Calculations on Ir_Mn (q = 0) in half-Heusler IrMnSb (24-atom supercell, elemental reference states) with RPBE (remark: doubtful: it includes the strain energy of another functional's geometry) yield a formation enthalpy of 1.1 eV. With MACE-MPA-0 (machine-learned potential), we obtain for trigonal CaZrO₃ (space group P3m1) a mean atomic volume of 13 Å³/atom. Experiment gives CaZrO3 (Pm-3m) a volume of 12.99 Å³/atom (diffraction). Calculations on YSc3In2P5N (space group C2/m) with GGA-PBEsol (remark: doubtful: the cell and its end members may not have kept one structure) yield an E_mix (ref. YSc₃In₂N₆ and YSc₃In₂P₆, both C2/m) of 106.1 meV atom⁻¹. With rev-vdW-DF2, we obtain for the scheelite-type PbWO₄ (0 0 1) surface (film 6.0 angstroms in thickness) an electron affinity of 4.0 eV. Calculations on the β-NaFeO2-type ZnGeN₂ (1 0 0) surface (film 11.0 angstroms in thickness) with GGA-PBE yield a valence band maximum below the vacuum level of 5.5 eV. Calculations on the vacancy-ordered double perovskite Cs₂PbCl₆ (1 1 0) surface (film 3.8 angstroms in thickness) with HSE06@PBE yield an electron affinity of 5.3 eV. With HSE06@PBE, we obtain for the 3C-SiC (1 1 0) surface (slab thickness 9.2 Å, H-passivated) a valence band maximum below the vacuum level of 5.7 eV. With GGA-PBE, we obtain for the rhombohedral LaCo₂Ge (112̄0) surface (space group R3̄m) (film 8.1 angstroms in thickness) (remark: doubtful: it includes the strain energy of another functional's geometry) a γ_surf of 1.3 J/m^2. Calculations on a (010) film of PtGe (about 7 Å thick) with GGA-PBEsol yield a calculated energy gap of 0.0 eV. With PET-OMat-S (machine-learned potential), we obtain for the (110) surface of PdNiAg2 (space group Pmmm) (4.6 Å film) a γ_surf of 1.0 J/m^2. With GGA-PBE, we obtain for orthorhombic YSc₂In₂N₅ (space group Imm2) (remark: doubtful) an electron band mass of 0.89 m_e. With PET-OMat-S+D3(BJ) (machine-learned potential), we obtain for rhombohedral In₂Al₃P₄As (space group R3m) a compression modulus of 75 GPa. With DFT-LDA, we obtain for a thin (101)-oriented layer of BaFe₂As₂ (around 8 angstroms thick, outermost arsenic swapped out for bismuth) (remark: doubtful: the cells may be in different spin or electronic states, so their differences needn't come from the stated change) a net spin moment of 0.9 μB/atom. With PBE+D3(BJ), we obtain for a two-dimensional structure of monoclinic TaSnSe₄ (space group P2/m) (2-layer stack) a cleavage energy of 0.5 J/m^2. With HSE03, we obtain for B-phase VO₂ a maximum local spin moment of 0.822 μ_B. Calculations on the cubic AlN (1 1 0) surface (space group Fm3̄m) (film 8.6 angstroms in thickness) with HSEsol yield a valence band maximum below the vacuum level of 5.4 eV. In experiments on AlN (P63mc), the ionisation energy is 9.5 eV (air-exposed epitaxial film, unchanged after sputter and anneal, synchrotron ARUPS).